First-principles data

## Bi4S3Te3 in P1, neutral S vacancy (site 2 of 3), 30-atom cell, from the pure elements
PBE+D3(BJ) results
defect formation energy: 2.21 eV

## CuSbS$_2$ in Pnma, #62
PET-OMAD-S (machine-learned potential) results
volume: 20.0 Å³/atom
expt.: volume 20.70 Å³/atom (diffraction)

## SiGeO$_4$ in Cmmm, #65, neutral antisite Ge on the Si sublattice, 24-atom supercell, elemental reference states
MACE-MPA-0+D3(BJ) (machine-learned potential) results
defect formation energy: 3.09 eV

## HfZrSiGeO8 in I-4m2
DFT (PBE) results
remark: doubtful
mean distance from Ge to its 4 nearest neighbours: 1.766 Å